Computed values

| compound | space group | case | method | calculated G0W0 band gap [eV] | expt. |
|---|---|---|---|---|---|
| Hf3SiO8 | P-43m | - | G₀W₀@r2SCAN | 6.61 | - |
| orthorhombic Pb<sub>2</sub>OIF | Cmme | against: water | G₀W₀@r2SCAN | 3.50 | - |
| hexagonal Cd(OH)F | P6<sub>3</sub>mc | - | G₀W₀@r2SCAN | 4.96 | - |
| monoclinic CsGa(SeO<sub>4</sub>)<sub>2</sub> | C2/m | - | G₀W₀@r2SCAN | 6.47 | - |
| trigonal Sr<sub>2</sub>SF<sub>2</sub> | P-3m1 | - | G₀W₀@r2SCAN | 5.72 | - |
| MgCdP2S6 | C2 | - | G₀W₀@r2SCAN | 4.00 | - |
| orthorhombic lithium mercury chloride Li<sub>2</sub>HgCl<sub>4</sub> | Cmmm | - | G₀W₀@r2SCAN | 4.61 | - |
| triclinic zirconium tungsten oxide ZrW<sub>2</sub>O<sub>8</sub> | P-1 | - | G₀W₀@r2SCAN | 3.23 | ZrW2O8 (P213): band gap = 4.0 eV |
| triclinic SbP<sub>4</sub>O<sub>12</sub> | P-1 | - | G₀W₀@r2SCAN | 4.75 | - |
| Cs2NaSiSe | P-42m | - | G₀W₀@r2SCAN | 2.51 | - |
| monoclinic Ca<sub>2</sub>BiSbO<sub>6</sub> | P2<sub>1</sub>/c | - | G₀W₀@r2SCAN | 4.05 | - |
| triclinic SnMoO<sub>4</sub>F<sub>2</sub> | P-1 | - | G₀W₀@r2SCAN | 3.71 | - |
| trigonal ordered MoSe<sub>0.5</sub>S<sub>1.5</sub> | P3m1 | - | G₀W₀@r2SCAN | 1.16 | MoSe0.5S1.5 (alloy, P63/mmc): optical gap = 1.79 eV (1 layer, photoluminescence) |
| MgBe3(CO3)4 | C2 | - | G₀W₀@r2SCAN | 9.89 | - |
| triclinic Tl<sub>2</sub>HgCdInTa<sub>3</sub>O<sub>14</sub> | P-1 | - | G₀W₀@r2SCAN | 2.14 | - |
| orthorhombic potassium lithium oxide KLiO | Cmce | - | G₀W₀@r2SCAN | 5.34 | - |
| tetragonal magnesium hafnium nitride MgHfN<sub>2</sub> | I4<sub>1</sub>/amd | - | G₀W₀@r2SCAN | 1.91 | - |
| rhombohedral ordered Ba<sub>0.5</sub>Sr<sub>0.5</sub>Te | R-3m | - | G₀W₀@r2SCAN | 3.08 | - |
| Ra2PO2N2H | Pnma | - | G₀W₀@r2SCAN | 5.10 | - |
| rhombohedral Na<sub>2</sub>Hf(BO<sub>3</sub>)<sub>2</sub> | R-3 | - | G₀W₀@r2SCAN | 8.00 | - |
| half-Heusler ScRhTe | - | - | G₀W₀@r2SCAN | 0.79 | - |
| tetragonal ZnGaIO<sub>6</sub> | P4<sub>2</sub>nm | atoms: as cut | G₀W₀@r2SCAN | 2.89 | - |
| trigonal CaPb<sub>2</sub>ZnTe<sub>2</sub>O<sub>12</sub> | P-3 | - | G₀W₀@r2SCAN | 3.09 | - |
| monoclinic barium magnesium oxide Ba<sub>2</sub>MgO<sub>3</sub> | C2/c | - | G₀W₀@r2SCAN | 5.76 | - |